DFT results

As measured, SnS (Pnma) has a smallest direct gap of 1.28 eV (orthorhombic puckered-layer (Pmcn), 300 K, polarized reflection/transmission) and a band gap of 1.07 eV (orthorhombic, ceramic). According to hybrid DFT (HSE06), orthorhombic tin(II) sulfide (No. 62) has a calculated lowest direct bandgap of 1.48 eV and a calculated band gap in the presence of spin-orbit coupling of 1.16 eV.
At the r2SCAN+U level, the (010) surface of Ca3V2O7 (Cmc21) (remark: with the H2O split) shows an adsorption energy for H2O bound to a cationic metal or metalloid centre of -1.59 eV and a relative energy of adsorption ΔEad(CO) − ΔEad(H2O) at a surface metal or metalloid ion of 1.30 eV.
According to r2SCAN+rVV10, ordered CaTe0.75S0.25 (No. 215) has a bulk elastic modulus of 31 GPa.
At the DFT (r2SCAN) level, Pt5Mn3 (No. 65) shows a largest atomic magnetic moment of 4.04 Bohr magnetons, a net magnetization of 0.42 T, a Fermi-level spin polarization magnitude of 18 % and an energy of the lowest non-ferromagnetic order relative to the ferromagnetic state of -132 meV per magnetic atom.
At the DFT (r2SCAN) level, the (11-21) surface plane of Ga2Pt3K (No. 191) shows a surface energy of 1.06 J m⁻².
According to hybrid DFT (HSE06), ordered Mg0.6Hg0.4Se (No. 5) has a calculated lowest direct bandgap of 1.99 eV.
According to r2SCAN+rVV10, the (20-1) surface plane of Hf2Sb3Te (No. 8) has a surface energy of 0.77 J m⁻².
At the r2SCAN+rVV10 level, Bi4As2Se3 (No. 164) shows a D_calc of 8.06 g/cm³, a decomposition energy (negative if stable) of 30 meV per atom and a crystal binding energy relative to isolated atoms of 2.95 eV atom⁻¹.